- CsPbF3 (cesium lead fluoride) in Pnma: r²SCAN cell volume per atom 22 Å^3/atom [observed: CsPbF3 (Pm-3m): volume = 21.77 Å³/atom (diffraction)]
- K2BaNb2O7 in I4/mmm: r²SCAN cell volume per atom 15 Å^3/atom